First-principles data

According to DFT-PBE, Au5Sn (R32) has a lattice constant a of 5.168 Å and a unit-cell edge length c of 14.82 Å. Experimentally, it has a = 5.092, c = 14.333 Å (diffraction).
At the DFT-PBEsol level, BaHg2Si2Se7 (No. 7) shows a lattice constant a of 7.102 Å, a b-axis lattice constant of 7.580 Å and a unit-cell edge length c of 14.47 Å.
At the DFT-PBEsol level, Fe substituting for Cr in CrCo2Al (Fm-3m) (1 in 8) shows a lattice constant a of 5.635 Å, an average of the 8 shortest interatomic distances from the doping site of 2.442 Å and a ΔV_atom/V_atom of -0.073 %.
At the DFT-PBEsol level, Al_Cd (site 4 of 4) in Cd4S3Se (No. 156) (1/16 substitution) shows a lattice constant a of 4.152 Å, a unit-cell edge length c of 13.58 Å, an average of the 4 shortest interatomic distances from the doping site of 2.322 Å and a ΔV_atom/V_atom of -0.320 %.
According to DFT-PBEsol, Ni5Al3 (No. 65) (in-plane biaxial strain of -2%, (001)-oriented, i.e. {110} in the tetragonal setting) has a lattice constant a of 6.449 Å, a b-axis lattice constant of 7.241 Å and a unit-cell edge length c of 3.794 Å.
At the DFT-PBEsol level, Ge_Si in TaSiAs (No. 129) (biaxial ε∥ = +1% on (001), doping level 1/8) shows a lattice constant a of 3.516 Å, a unit-cell edge length c of 7.819 Å, an average of the 8 shortest interatomic distances from the doping site of 2.595 Å and a ΔV_atom/V_atom of 0.190 %.
According to DFT-PBE, CdO (F-43m) has a lattice constant a of 5.148 Å, a density of 6.251 g/cm^3, a mean NN distance of 2.229 Å and a mean separation ⟨d⟩ between cadmium and its 4 closest neighbors of 2.229 Å. In the lab, CdO (halite, Fm-3m) shows a density of 8.27 g/cm³ (calculated from molar volume).
According to DFT-PBEsol, InGa2As3 (No. 146) has a lattice constant a of 7.087 Å and a unit-cell edge length c of 20.24 Å.
According to DFT-PBE, P substituting for N in NiN2O6 (Pa-3) (1 in 8) has a lattice constant a of 7.590 Å, an average of the 3 shortest interatomic distances from the doping site of 1.486 Å and a ΔV_atom/V_atom of 3.590 %.
According to PBE+D3(BJ), Ta2MoWSe8 (No. 44) has a lattice constant a of 3.353 Å, a b-axis lattice constant of 25.36 Å and a unit-cell edge length c of 5.809 Å.
According to DFT-PBEsol, Sb substituting for Te (next to 2 Hg and 2 Zn) in HgZn3Te4 (Amm2) (12.5% Sb) has a lattice constant a of 4.319 Å, a b-axis lattice constant of 8.770 Å, a unit-cell edge length c of 12.39 Å, an average of the 4 shortest interatomic distances from the doping site of 2.633 Å and a ΔV_atom/V_atom of -0.659 %.
According to DFT-r2SCAN, Zr_Hf (next to 2 C and 4 N) in Hf4CN3 (No. 65) (doped with 25% zirconium) has a lattice constant a of 6.458 Å, a b-axis lattice constant of 9.121 Å, a unit-cell edge length c of 3.226 Å and an average of the 6 shortest interatomic distances from the doping site of 2.306 Å.
At the DFT-PBEsol level, MgCdSe2 (No. 166) shows a lattice constant a of 3.929 Å, a unit-cell edge length c of 19.20 Å, a density of 5.721 g/cm^3, a mean NN distance of 2.759 Å and a shortest nearest-neighbor distance of 2.743 Å.
At the DFT-PBEsol level, V3As2Se3 (P31m) shows a lattice constant a of 7.016 Å and a unit-cell edge length c of 3.205 Å.
According to DFT-r2SCAN, Hg_B in GaBNP (No. 31) (1/8 substitution) has a lattice constant a of 3.230 Å, a b-axis lattice constant of 5.652 Å, a unit-cell edge length c of 5.402 Å, a d_avg (doped site to nearest atom) of 2.218 Å and a ΔV_atom/V_atom of 5.345 %.
According to DFT (LDA), a two-dimensional structure of Sb2Te3 (at an in-plane biaxial strain of -0.5%) has a lattice constant a of 4.189 Å and a thickness excluding van der Waals radii of 7.357 Å.
At the DFT-PBE level, Sn_Sc in Sc2AlN3 (No. 71) (1/10 substitution) shows a lattice constant a of 3.084 Å, a b-axis lattice constant of 4.469 Å, a unit-cell edge length c of 9.268 Å, an average of the 6 shortest interatomic distances from the doping site of 2.218 Å and a ΔV_atom/V_atom of 0.361 %.
According to DFT-PBEsol, Mo_Re in TiReSi (No. 157) (1/9 substitution) has a lattice constant a of 6.767 Å, a unit-cell edge length c of 3.210 Å, an average of the 4 shortest interatomic distances from the doping site of 2.475 Å and a ΔV_atom/V_atom of 0.462 %.
According to DFT-PBEsol, Si_In in InGaZnO4 (No. 160) (1/4 substitution) has a lattice constant a of 3.273 Å, a unit-cell edge length c of 25.66 Å, an average of the 6 shortest interatomic distances from the doping site of 1.862 Å and a ΔV_atom/V_atom of -3.187 %.
According to DFT-PBEsol, SnGe (No. 166) has a lattice constant a of 4.322 Å, a unit-cell edge length c of 21.17 Å, a density of 5.568 g/cm^3, a mean NN distance of 2.556 Å and a smallest separation between two non-hydrogen atoms of 2.465 Å.
At the DFT-r2SCAN level, zinc-blende SnC (F-43m) shows a lattice constant a of 5.051 Å.
At the DFT-r2SCAN level, Ga_Pb in TaPbS2 (No. 194) (doped with 25% gallium) shows a lattice constant a of 3.346 Å, a unit-cell edge length c of 17.70 Å, an average of the 2 shortest interatomic distances from the doping site of 2.740 Å and a ΔV_atom/V_atom of -2.312 %.
According to DFT-r2SCAN, Se_Cl in Cu3TeS3Cl (No. 160) (1/4 substitution) has a lattice constant a of 7.361 Å, a unit-cell edge length c of 10.25 Å, an average of the 3 shortest interatomic distances from the doping site of 2.362 Å and a ΔV_atom/V_atom of 0.282 %.
At the DFT-PBEsol level, Al_Zn (site 2 of 3) in MgZn3O4 (No. 6) (1/12 substitution) shows a lattice constant a of 5.188 Å, a b-axis lattice constant of 3.246 Å, a unit-cell edge length c of 5.609 Å, an average of the 4 shortest interatomic distances from the doping site of 1.801 Å and a ΔV_atom/V_atom of 0.057 %.